First-principles data

Measurements on MnLiO2 (Pmmn) find an ordered moment of 3.69 μB (for Mn, at 11 K, by neutron diffraction, on a powder). GGA-PBEsol gives MnLiO2 (space group P2/c) an ω_max(Γ) of the simulation cell of 645.1 cm^-1 and a maximum spin magnetic moment on a single atom of 3.105 μ_B. In the lab, TiCaO3 (Pnma) shows a volume of 11.17 Å³/atom (diffraction). GGA-PBEsol predicts that TiCaO3 (space group R3c) has a volume of 11.2 Å^3/atom. r²SCAN+SOC gives ZrGeSb (space group P4/nmm) (+2% uniaxial strain along [001]) a volume of 21.4 Å^3/atom. DFT-LDA gives Zn2Co2Si (space group P-3m1) a calculated bandgap of 0.00 eV. HSE06+D3(BJ) gives SnHfS2Te2 (space group P3m1) a formation energy per atom of -0.84 eV atom⁻¹. As measured, V (Im-3m) has a volume of 13.86 Å³/atom (diffraction). GGA-PBEsol gives V (space group Fddd) a volume of 13.1 Å^3/atom. GGA-PBEsol predicts that NiTiGe (space group Pnma) (+1% uniaxial strain along [010]) has an energy difference ΔE with respect to the unstrained lattice of 0.771 meV atom⁻¹ and an applied uniaxial stress (σ > 0 for tension) of 1.835 GPa. GGA-PBEsol predicts that wurtzite BeS (at 1.5 GPa) has a lowest optical phonon frequency at Γ (imaginary shown as negative) of 155.3 cm^-1, an isotropic average of the lattice thermal conductivity tensor at 300 K of 170.9 W/m·K, a lattice thermal conductivity perpendicular to the c axis at 300 K of 176.8 W/m·K, a κ_L along the c axis at 300 K of 159.3 W/m·K and a direction-averaged lattice contribution to the thermal conductivity at 300 K with every element isotopically pure of 189.1 W/m·K. PET-OMAD-S+D3(BJ) (machine-learned potential) predicts that CuScS2 (space group I-42d) (on the lattice of CuInS2) has a lowest optical phonon frequency at Γ (imaginary shown as negative) of 75.13 cm^-1. PBEsol+DMFT gives In2Au2Co (space group P3m1) a calculated bandgap of 0.00 eV. rev-vdW-DF2 gives TiAgZnAl (space group F-43m) a density of states within about 0.2 eV of the Fermi energy of 0.738 states/eV per atom and an average electron speed at the Fermi level of 2.594 10⁵ m/s. GGA-PBEsol predicts that Al2Cu2SeS3 (space group C2) has an electron effective mass m* of 0.19 mₑ. AM05 gives BiAgCaO4 (space group I-4) (remark: doubtful) a directionally averaged hole effective mass (harmonic mean) of 5.587 mₑ. When unstrained NiGe (Pnma) is measured, the volume is 13.40 Å³/atom (diffraction). r²SCAN+rVV10 predicts that MnP-type NiGe (+3% uniaxial strain along [010]) has a volume of 13.2 Å^3/atom. optB88-vdW gives BiNa2Cs (space group Pmmn) (remark: doubtful: the gap is so narrow that the bands may be crossed or inverted) a calculated smallest direct gap of 0.071 eV. rVV10 gives Ba3Ti2O7 (space group Fmm2) a calculated smallest direct gap of 2.333 eV. GFN1-xTB (tight binding) gives Sn4Si3C (space group P3m1) a volume of 23.4 Å^3/atom. GGA-PBEsol gives rhombohedral perovskite NbKO3 (+2.4% biaxial strain in the (11-20) plane, other dimensions held) an energy difference ΔE with respect to the unstrained lattice of 11.75 meV atom⁻¹ and an average in-plane stress (σ_xx + σ_yy)/2 (tensile > 0) of 5.953 GPa. r²SCAN gives BaCaCdP2 (space group Cmc21) a mass per unit volume of 4.387 g/cm³, an average distance from each atom to its closest neighbor of 2.813 angstrom, a lattice parameter a of 4.343 angstrom, a unit cell dimension b of 17.44 angstrom, a c-axis lattice parameter of 7.033 angstrom and an average distance from the P site to the atoms in its nearest-neighbour shell of 2.936 angstrom. DFT-LDA predicts that BiAuSrBa (space group F-43m) (remark: without LO-TO splitting) has a maximum zone-center phonon frequency (no LO-TO splitting) of 104 cm^-1. r²SCAN+rVV10 gives La2PtTe (space group R-3m) a calculated bandgap of 0.00 eV. r²SCAN predicts that AgLi5Sb2O8 (space group P-4) has a G_H of 17.01 GPa, a Young's modulus (Voigt–Reuss–Hill average) of 46.60 GPa, an ω_max(Γ) of the simulation cell of 730.1 cm^-1, a ν_H of 0.370, a longitudinal sound speed in the polycrystalline material of 4.279 km s⁻¹ and an isotropic aggregate V_S of 1.945 km s⁻¹. MACE-MPA-0 (machine-learned potential) predicts that NbSr2O4 (space group I4/mmm) (-1% uniaxial strain along [110]) (remark: without LO-TO splitting) has a maximum zone-center phonon frequency (no LO-TO splitting) of 568 cm^-1. HLE17 predicts that Au2MnGeS4 (space group I-4) has an electron effective mass m* of 0.26 mₑ. GGA-PBEsol gives CdPb3S2Se2 (space group R3m) (-4.5% uniaxial strain along [11-20]) a lowest optical phonon frequency at Γ (imaginary shown as negative) of 39.34 cm^-1. EAM (force field) predicts that Cu2NiTi (space group P4/nmm) (remark: doubtful: it relaxed to a cell whose proportions differ from the given one's by over 8%) has a lowest optical phonon frequency at Γ (imaginary shown as negative) of 91.85 cm^-1. GGA-PBEsol gives Al3PtRu2 (space group P4/mmm) a bulk resistivity × MFP, basal plane of 9.058 10⁻¹⁶ Ω m², a ρ_0λ along c of 20.42 10⁻¹⁶ Ω m², a ν_H of 0.290, a longitudinal sound speed in the polycrystalline material of 6.005 km s⁻¹, an isotropic aggregate V_S of 3.264 km s⁻¹ and a Debye temperature derived from elastic moduli of 455.7 K. SevenNet-0 (machine-learned potential) gives Al2Au2SeS3 (space group P1) a B_0 of 65 GPa. OFR2 predicts that GeV3C3Sn (space group Amm2) has a density of states within about 0.2 eV of the Fermi energy of 0.624 states/eV per atom. GGA-PBEsol predicts that Al2BaC2 (space group P-3m1) has a formation energy per atom of -0.01 eV atom⁻¹. TM gives NbTiN2 (space group Pmm2) a formation energy per atom of -1.38 eV atom⁻¹. r²SCAN+rVV10 predicts that VRhO4 (space group I4_1md) has a volume of 10.0 Å^3/atom.